Simulation summary

Formula & Symmetry & Functional & Result & experiment \\
\hline
(211)-oriented Mo$_{6}$OsGe surface & Pm-3, no. 200 & DFT (r2SCAN) & surface energy 2.78 J m-2 & - \\
Sc$_{2}$InN & P6$_{3}$/mmc, no. 194 & DFT (r2SCAN) & modulus of rigidity (G) 75 GPa; elastic modulus (E) 183 GPa & - \\
MgCdSb$_{4}$ & C222$_{1}$, no. 20 & perturbation theory (r2SCAN) & high-frequency dielectric constant ε$_{∞}$ used in the AMSET calculation 19.3 & - \\
SnB$_{2}$O$_{3}$F$_{2}$ & P31m, no. 157 & hybrid DFT (HSE06) & calculated bandgap 5.77 eV & band gap 5.1 eV (powder, UV-vis reflectance) \\
Pt$_{2}$TiO$_{6}$ & Pnnm, no. 58 & r2SCAN+U & r2SCAN+U BTE 4ph share of heat-carrying phonon scattering at T = 300 K 5.1 %; ratio of lattice thermal conductivity to linear thermal expansion coefficient at 300 K (r2SCAN+U) 4.32 MW/m & - \\
Mg$_{7}$Sn$_{2}$Sb$_{2}$ & Fd-3m, no. 227 & r2SCAN+rVV10 & calculated bandgap 0.51 eV & - \\
TaNiGa & F-43m, no. 216 & r2SCAN, Reuss's bound at 300 K & B$_{R}$ (300 K, r2SCAN) 177.9 GPa & - \\
Ca$_{5}$Ga$_{6}$O$_{14}$ & Cmc2$_{1}$, no. 36 & DFT (r2SCAN) & r2SCAN electronic dielectric constant 3.23 & - \\
ZnGa$_{2}$GeN$_{4}$ & I-42m, no. 121 & r2SCAN+rVV10 & net magnetic moment μ 0.00 μB/atom & - \\
TiRuSi & Pnma & DFT (r2SCAN) & net magnetic moment μ 0.00 μB/atom & - \\
PF3 & R3m & BSE on r2SCAN & phosphorus K-edge XANES linear dichroic signal 1.88 Mb; energy of the first P K-edge peak below the conduction band minimum (BSE) 6.8 eV & - \\
BeBON & R3m, no. 160 & DFT (r2SCAN) & ρ$_{calc}$ 3.26 g/cm^3; energy relative to competing phases 150 meV/atom; crystal binding energy relative to isolated atoms 6.43 eV/atom & - \\